Computed values

TiNb2MoCo8 (P-4m2) ((100) plane strained biaxially by -2%) was studied in r²SCAN (remark: doubtful), where its net spin moment equals 1.0 μB per atom.

Within GGA-PBEsol, ordered Mg0.5Cd0.5Se (R3m) (under 4.5 GPa pressure) is found to have a computed Eg (direct) of 1.443 eV.

Hf3ZrN4 (Pm-3m) was studied in MACE-MPA-0 (machine-learned potential), where its Voigt–Reuss–Hill shear modulus equals 125.8 GPa, its Hill Young's modulus EH equals 327.4 GPa, its c11 equals 505.1 GPa, its c12 equals 160.5 GPa, its c44 equals 101.7 GPa and its Poisson's ratio νH in the Hill approximation equals 0.302.

ZrVSe4 (Pc) (-1.2% biaxial strain in the (001) plane) was studied in LDA, where its electronic density of states near the Fermi level (within about 0.4 eV) equals 0.383 states/eV per atom, its spin polarisation near the Fermi level equals 68.83 % and its maximum local spin moment equals 1.488 Bohr magnetons.

Within HSE, YSc4InN6 (Cm) ((100) plane strained biaxially by -1%) is found to have a computed band gap of 1.5 eV.

calcium fluoride (Fm-3m) (+0.5% axial strain in the [001] direction) was studied in GGA-PBE, where its average volume per atom equals 14 Å3/atom. In experiments on unstrained CaF2 (Fm-3m), the volume is 13.58 Å³/atom (diffraction).

Within GGA-PBE, a two-dimensional crystal of LaYGeI2 (in-plane εxx = εyy = -0.75%) (remark: doubtful: the gap is so narrow that the bands may be inverted) is found to have a hole effective mass (harmonic mean over directions) of 0.493 mₑ.

Ni3Pd3Sn2 (Pmm2) was studied in optB88-vdW, where its enthalpy of formation equals -0.2 eV per atom.

Ga4C (P-43m) was studied in rev-vdW-DF2, where its computed band gap equals 0.0 eV.

ordered CoP0.5Sb0.5 (P-6m2) was studied in PET-OMat-S (machine-learned potential), where its Voigt–Reuss–Hill shear modulus equals 49.42 GPa, its Hill Young's modulus EH equals 133.8 GPa, its c11 equals 209.7 GPa, its c12 equals 125.7 GPa, its c13 equals 120.9 GPa and its c33 equals 217.1 GPa.

Within rigid-ion Morse (force field), Li2CaSiO4 (P3121) (-1.2% uniaxial strain along [0001]) is found to have an average volume per atom of 11 Å3/atom. When unstrained Li2CaSiO4 (I-42m) is measured, the volume is 10.33 Å³/atom (diffraction).

Within MACE-MPA-0 (machine-learned potential), ε-Ag2V4O11 (C2/m) (-1.5% uniaxial strain along [001]) is found to have an energy relative to the unstrained structure of 0.602 meV per atom and a σ_uniaxial (tensile > 0) of -1.063 GPa.

Within GGA-PBE, potassium arsenite (Pbcm) ((100) plane strained biaxially by -2%) is found to have a computed Eg (direct) of 3.666 eV.

Within rVV10, InBN2 (P-6m2) is found to have a D_calc of 4.254 g cm⁻³, a mean distance to the closest neighbouring atom of 1.893 Å, a lattice parameter a of 3.279 Å, a lattice parameter c of 6.440 Å and a mean In-site bond distance (CN = 3) of 1.893 Å.

zinc blende Si0.5Ge0.5 (F-43m) ((110) plane strained biaxially by +2.4%) was studied in GGA-PBEsol, where its average volume per atom equals 22 Å3/atom.

Within PBE+U, RbVOF4 (Pnma) is found to have an enthalpy of formation of -3.0 eV per atom.

Within GGA-PBEsol, stishovite (SiO2) (P42/mnm) (-3.6% uniaxial strain along [110]) (remark: without LO-TO splitting) is found to have a highest Γ-point phonon frequency of 981 cm-1. As measured, unstrained SiO2 (P42/mnm) has a highest zone-centre phonon of 966.2 cm⁻¹ (Raman).

RuFe (Cmmm) was studied in PET-OMat-S (machine-learned potential), where its min. optical phonon freq. at Γ (imag. as negative) equals 67.91 cm-1.

CoCu (P6_3/mmc) was studied in EAM (force field), where its Voigt–Reuss–Hill shear modulus equals 65.64 GPa, its Hill Young's modulus EH equals 171.9 GPa, its c11 equals 239.2 GPa, its c12 equals 123.8 GPa, its c13 equals 84.03 GPa and its c33 equals 290.9 GPa.

TeO3 (R-3c) (+1.12% shear strain between [0001] and [11-20]) was studied in GGA-PBEsol (remark: without LO-TO splitting), where its highest Γ-point phonon frequency equals 787 cm-1.

Within mBJ, InAlO3 (R32) ((11-20) plane strained biaxially by -2.25%) is found to have a me* of 0.35 mₑ.

Within GGA-PBEsol, MnFeNi6 (P4/mmm) (-1% biaxial strain in the (001) plane) is found to have a net spin moment of 1.2 μB per atom.

NbVO5 (Cm) ((001) plane strained biaxially by -3.6%) was studied in PET-MAD-S 1.6 (machine-learned potential), where its average volume per atom equals 13 Å3/atom.

rutile vanadium dioxide (P4_2/mnm) was studied in vdW-DF-cx, where its electronic density of states near the Fermi level (within about 0.2 eV) equals 0.506 states/eV per atom, its spin polarisation near the Fermi level equals 82.55 % and its maximum local spin moment equals 1.011 Bohr magnetons.

Zn4SiS6 (Cc) was studied in SevenNet-l3i5 (machine-learned potential), where its enthalpy of formation equals -0.7 eV per atom.

Within GGA-PBEsol, Fe2ZrSi2 (I4/mmm) ((001) plane strained biaxially by +2.4%) is found to have a lattice parameter a of 3.899 Å, a lattice parameter c of 9.090 Å, a D_calc of 6.228 g cm⁻³, a mean distance to the closest neighbouring atom of 2.384 Å, a minimum first-shell coordination distance d_min of Fe of 2.232 Å and a maximum first-shell bond length around iron of 2.232 Å.

Within PBE+D3(BJ), a two-dimensional crystal of lead(II) iodide (in-plane εxx = εyy = +1%) is found to have an energy relative to the unstrained structure of 0.777 meV per atom and a mean normal membrane stress (tension positive) of 0.205 N/m.

ordered Cd0.5Hg0.5O (P4/mmm) ((001) plane strained biaxially by +1.6%) was studied in GGA-PBEsol, where its electronic density of states near the Fermi level (within about 0.2 eV) equals 0.160 states/eV per atom and its average electron speed at the Fermi level equals 3.807 10⁵ m/s.

Within rev-vdW-DF2, NbW3S8 (Pm) is found to have an electronic density of states near the Fermi level (within about 0.4 eV) of 0.394 states/eV per atom.

Within HSE06@PBE, ordered AlIn0.5Ga0.5O3 (R3) (under 6 GPa pressure) is found to have a computed band gap of 5.2 eV.

zirconium dioxide (P4_2/nmc) (+1% axial strain in the [110] direction) was studied in GW (G₀W₀@PBE), where its computed band gap equals 5.4 eV. In experiments on unstrained ZrO2 (tetragonal, P42/nmc), the band gap is 5.8 eV.

GaVSe4 (Cmmm) was studied in LDA, where its net spin moment equals 0.0 μB per atom.